DFT results

Within DFT-LDA, TiTeHI in R3m (same cell size and shape as TiSeHI) (remark: without LO-TO splitting) is found to have an ω_max(Γ) of 961 cm^-1. Experimentally, unstrained ZnS (F-43m) has a highest zone-centre phonon of 276.9 cm⁻¹ (inelastic neutron scattering at room temperature). Within Stillinger-Weber (force field), zinc(II) sulfide in P3m1 (under biaxial strain of +1% in the (10-10) plane) (remark: without LO-TO splitting) is found to have an ω_max(Γ) of 471 cm^-1. PbSi4C5 in P3m1 was studied in r²SCAN (remark: without LO-TO splitting), where its ω_max(Γ) equals 936 cm^-1. TaV2SiC4 in P3m1 was studied in r²SCAN (remark: without LO-TO splitting), where its ω_max(Γ) equals 746 cm^-1. Within GGA-PBEsol, B19 TiPt (strained +1.12% in shear between [100] and [010]) (remark: without LO-TO splitting) is found to have an ω_max(Γ) of 258 cm^-1. BaCuScSe3 in P2_1/m was studied in PET-MAD-S 1.6 (machine-learned potential) (remark: without LO-TO splitting), where its ω_max(Γ) equals 259 cm^-1. Within GGA-PBEsol, WC-type TaC in P-6m2 (+2.25% shear strain between [11-20] and [1-100]) (remark: without LO-TO splitting) is found to have an ω_max(Γ) of 523 cm^-1. molybdenum trifluoride in R-3c was studied in HSE (remark: not the ground state; without LO-TO splitting), where its ω_max(Γ) equals 625 cm^-1. NaGaS2 in P-3m1 was studied in WC (remark: without LO-TO splitting), where its ω_max(Γ) equals 313 cm^-1. Within r²SCAN, B-tantalum(V) oxide (remark: without LO-TO splitting) is found to have an ω_max(Γ) of 959 cm^-1. Within r2SCAN+D3(BJ), TaMo3S4Se2Te2 in P3m1 (remark: without LO-TO splitting) is found to have an ω_max(Γ) of 444 cm^-1. CaSc2SnO6 in R3 was studied in r2SCAN+D3(BJ) (remark: without LO-TO splitting), where its ω_max(Γ) equals 666 cm^-1. Within PET-OMat-S (machine-learned potential), Mg2Zn3 in R-3m (remark: without LO-TO splitting) is found to have an ω_max(Γ) of 226 cm^-1. La4Pd3PtBi4 in P-43m was studied in r²SCAN (remark: without LO-TO splitting), where its ω_max(Γ) equals 143 cm^-1. BaRu2Sb2 in I4/mmm was studied in HSE (remark: without LO-TO splitting), where its ω_max(Γ) equals 250 cm^-1. Within GGA-PBEsol, niobium digermanide in I4/mmm (remark: without LO-TO splitting) is found to have an ω_max(Γ) of 221 cm^-1. aluminium selenide in Imm2 was studied in r²SCAN (remark: without LO-TO splitting), where its ω_max(Γ) equals 420 cm^-1. Within rVV10, HfSSe in P3m1 (remark: without LO-TO splitting) is found to have an ω_max(Γ) of 308 cm^-1. Within PBEsol+U, Na2POF5 in Imm2 (remark: without LO-TO splitting) is found to have an ω_max(Γ) of 1061 cm^-1. Within rVV10, Hf3SSe4Te in P3m1 (+0.5% uniaxial strain along [11-20]) (remark: without LO-TO splitting) is found to have an ω_max(Γ) of 280 cm^-1. Within MACE-MPA-0 (machine-learned potential), Nb5Fe in Cmmm (remark: without LO-TO splitting) is found to have an ω_max(Γ) of 236 cm^-1. Sc2Fe3Ir in R-3m was studied in SevenNet-l3i5 (machine-learned potential) (remark: without LO-TO splitting), where its ω_max(Γ) equals 330 cm^-1. Within r²SCAN, TlGeI3 in R-3 (same cell size and shape as TlSnI3) (remark: without LO-TO splitting) is found to have an ω_max(Γ) of 170 cm^-1. HfPtSe2Te2 in Pm was studied in rVV10 (remark: without LO-TO splitting), where its ω_max(Γ) equals 233 cm^-1.